We ran r²SCAN+rVV10 on Rb2CaThTe4 in P2/m, No. 10 and found that its volume is 38.8 Å³/atom.
We ran r²SCAN+rVV10 on Sc2PuI6 in C2/m, No. 12 and found that its calculated band gap is 0.13 eV.
We ran r²SCAN+U on GdNpO4 in P4/mmm, No. 123 and found that its other spins edge below the valence band top is 0.78 eV and its other spins edge above the conduction band bottom is 0.96 eV.
We ran r²SCAN+rVV10 shifted to the HSE06 gap on NaAuCl6 in C2/m, No. 12 and found that its refractive index at long wavelengths is 1.81, its electronic permittivity is 3.27, its refractive index at 589 nm is 1.88, its birefringence at long wavelengths is 0.405, its birefringence at 589 nm is 0.476 and its Abbe number is 14.
We ran r²SCAN on Ti3Ni5 in Ibam, No. 72 and found that its states at the Fermi level per eV per atom of its element (Ti 3d) is 0.71 and its states at the Fermi level per eV per atom of its element (Ni 3d) is 0.33.
We ran r²SCAN on Cs2LiGaF6 in P-3m1, No. 164 and found that its shear modulus is 13.0 GPa, its Young's modulus is 33.9 GPa, its Poisson ratio is 0.31, its density is 4.47 g/cm³, its hydrostatic bulk modulus is 28.7 GPa and its universal anisotropy index is 1.9.
When NaThON in R-3m, No. 166 is calculated with HSE06, the calculated least direct gap is 3.26 eV, the calculated band gap with spin-orbit coupling is 2.27 eV and the calculated least direct gap with spin-orbit coupling is 3.20 eV.
We ran r²SCAN on Ca8Pd2Ga in Cm and found that its nearest neighbours (Ca–Pd) is 3.00 Å and its nearest neighbours (Ca–Ga) is 3.18 Å.
We ran r²SCAN on RhIrB in Fdd2, No. 43 and found that its field gradient Vzz (Rh) is 5.44 ×10²¹ V/m², its field gradient's asymmetry (Rh) is 0.71, its field gradient Vzz (B) is -0.63 ×10²¹ V/m², its field gradient's asymmetry (B) is 0.75, its quadrupole coupling size (B) is 0.620 MHz and its highest NQR line (B) is 0.338 MHz.
We ran r²SCAN on CuMg2IrO6 in P1 and found that its volume is 10.3 Å³/atom.
We ran r²SCAN on ScHfFeRu in P4mm, No. 99 and found that its quadrupole coupling size (Ru) is 21.3 MHz and its highest NQR line (Ru) is 6.39 MHz.
When rock-salt GeTe is calculated with r²SCAN+rVV10, the mean Bader charge (Ge) is 0.43 e and the mean Bader charge (Te) is -0.43 e.
When TaNi2S3 in P2_1/m, No. 11 is calculated with r²SCAN+rVV10, the formation energy is -0.73 eV/atom.
We ran r²SCAN + SOC on CsRb3Cu2As2 in Pm and found that its valence spin splitting is 0.00 meV, its conduction spin splitting is 0.00 meV and its conduction spin splitting coefficient α is 0.08 eV Å.
Experimentally, CsEr2Cu3S5 (Cmcm) has a volume of 21.11 Å³/atom (diffraction). When CsEr2Cu3S5 in Cmcm, No. 63 is calculated with r²SCAN, the volume is 20.8 Å³/atom.
When CeCuOS in P4/nmm, No. 129 is calculated with HSE06, the calculated band gap is 2.54 eV.
We ran r²SCAN+rVV10 on RaAgAmSe3 in Cmcm, No. 63 and found that its nearest neighbours (Ag–Se) is 2.63 Å, its nearest neighbours (Am–Se) is 2.91 Å and its nearest neighbours (Ra–Se) is 3.31 Å.
We ran r²SCAN on ordered Zr0.5Ti0.5In in P4/mmm, No. 123 and found that its permittivity at 633 nm (ε1) is 3.1 and its permittivity at 633 nm (ε2) is 17.
When BaCu3 in Pmmn is calculated with r²SCAN, the permittivity at 633 nm (ε1) is -9.2 and the permittivity at 633 nm (ε2) is 11.
When Cu4ZrTe4 in I-42m, No. 121 is calculated with r²SCAN+rVV10, the shear modulus is 29.3 GPa, the Young's modulus is 75.6 GPa, the Poisson ratio is 0.29, the density is 6.47 g/cm³, the hydrostatic bulk modulus is 59.6 GPa and the universal anisotropy index is 0.26.
We ran r²SCAN on LaAu2Al2 in P4/nmm and found that its states at the Fermi level is 0.54 per eV per atom.
We ran r²SCAN+rVV10 on PtAuSe4 in C2/m, No. 12 and found that its density is 9.51 g/cm³.
When Mg2NiAu in P4/mmm, No. 123 is calculated with r²SCAN, the shear modulus is 37.7 GPa, the Young's modulus is 99.6 GPa, the Poisson ratio is 0.32, the density is 8.08 g/cm³, the hydrostatic bulk modulus is 92.2 GPa and the universal anisotropy index is 3.3.
We ran r²SCAN+rVV10 on K3SmU2S6 in C2/m, No. 12 and found that its sizes of spin moments without 4f moments (with spin-orbit coupling, U) is 2.38 μB and its net spin moment without 4f moments (with spin-orbit coupling) is 5.75 μB per formula unit.
We ran r²SCAN on CaYNi2As2 in P-3m1, No. 164 and found that its states at the Fermi level per eV per atom of its element (Ca 3d) is 0.094, its states at the Fermi level per eV per atom of its element (Y 4d) is 0.20, its states at the Fermi level per eV per atom of its element (Ni 3d) is 0.41, its states at the Fermi level per eV per atom of its element (As 4s) is 0.009 and its states at the Fermi level per eV per atom of its element (As 4p) is 0.21.
We ran r²SCAN+U on CaMg14NiO16 in P4/mmm and found that its largest spin moment within a sphere is 1.68 μB.
When Sc2Pt9Ga in P4/mmm, No. 123 is calculated with r²SCAN, the colour CIELAB (L*) is 82, the colour CIELAB (a*) is -1, the colour CIELAB (b*) is -3 and the colour CIELAB (C*) is 3.
We ran r²SCAN on RhAu5Zn6 in Immm and found that its electrons per atom (filled shells, Rh 4d) is 8.8, its band centre from the Fermi level (filled shells, Rh 4d) is -2.19 eV, its electrons per atom (filled shells, Au 5d) is 9.8, its band centre from the Fermi level (filled shells, Au 5d) is -5.16 eV, its electrons per atom (filled shells, Zn 3d) is 10 and its band centre from the Fermi level (filled shells, Zn 3d) is -7.78 eV.
We ran r²SCAN on CrAg3Au12 in P4/mmm and found that its resistivity times mean free path along worst axis is 12.2 ×10⁻¹⁶ Ω m² and its spin polarisation of current is 0.0 %.
When ScPt9Sn2 in P4/mmm, No. 123 is calculated with r²SCAN, the calculated band gap is 0.00 eV.
When Ti2Fe3Ga in P6_3/mmc, No. 194 is calculated with r²SCAN, the nearest neighbours (Fe–Fe) is 2.34 Å, the nearest neighbours (Fe–Ga) is 2.46 Å and the nearest neighbours (Ti–Fe) is 2.83 Å.
We ran r²SCAN on Ba8MgAu4 in C2/m, No. 12 and found that its shear modulus is 7.8 GPa, its Young's modulus is 20.2 GPa, its Poisson ratio is 0.30, its density is 5.54 g/cm³, its hydrostatic bulk modulus is 16.6 GPa and its universal anisotropy index is 0.64.